First-principles data

With LDA, we obtain for Sb replacing Nb in C3 Nb2 Ta1 (space group P$\bar{3}$m1, No. 164) (1 out of 8) a mean density of states in a window of roughly ±0.4 eV centred on E$_{F}$ of 0.309 states/eV per atom.
With LDA, we obtain for the (100) surface of stishovite (silicon(IV) oxide) (t$_{film}$ = 10.5 Å) a calculated minimum direct energy gap of 4.579 eV. As measured, bulk SiO2 (P42/mnm) has an optical gap of 8.75 eV (single crystal, 290 K, optical absorption threshold).